HSE06 hybrid DFT gives TaLaBa$_{2}$O$_{6}$ (R$\bar{3}$) (remark: without LO-TO splitting) a highest optical phonon frequency at Γ of 795 1/cm.
DFT (PBEsol) predicts that ZnTlNaS$_{2}$ (C2/m) has a formation energy of -0.72 eV atom⁻¹.
MACE-MPA-0 (machine-learned potential) predicts that Ag$_{2}$MgGeS$_{4}$ (I$\bar{4}$) has an atomic volume of 23.0 Å^3/atom.
HSE06 hybrid DFT gives Pb2Si3Ge5 (R3m) an atomic volume of 25.1 Å^3/atom.
When NiGe (Pnma) is measured, the volume is 13.40 Å³/atom (diffraction). DFT (PBEsol) gives nickel monogermanide (P6$_{3}$/mmc) an atomic volume of 13.6 Å^3/atom.
r2SCAN meta-GGA gives Cs2SrCdCl6 (Fm-3m) (-1.6% biaxial strain in the (110) plane) (remark: without LO-TO splitting) a highest optical phonon frequency at Γ of 292 1/cm.
PET-OMAD-S+D3(BJ) (machine-learned potential) gives ZnHg4Se5 (I-4m2) (remark: without LO-TO splitting) a highest optical phonon frequency at Γ of 211 1/cm.
MACE-MPA-0+D3(BJ) (machine-learned potential) gives InAlSi$_{2}$S$_{6}$ (Cm) (uniaxially strained by -1.2% along [100]) (remark: without LO-TO splitting) a highest optical phonon frequency at Γ of 500 1/cm.
DFT (PBEsol) predicts that MnSrCs$_{2}$Br$_{6}$ (Fm$\bar{3}$m) has a largest atomic spin magnetic moment of 4.458 μB.
r2SCAN meta-GGA gives CsNaZn2P2 (P4mm) a formation energy of -0.49 eV atom⁻¹.
PET-OMat-S (machine-learned potential) gives ZnCdGe$_{2}$Sb$_{4}$ (I$\bar{4}$) an atomic volume of 31.2 Å^3/atom.
TASK gives In4GaAl3As8 (I-4m2) (on the lattice of In4GaAl3Sb8) (remark: doubtful: so small a gap may close between the k-points) a calculated energy gap of 0.08 eV.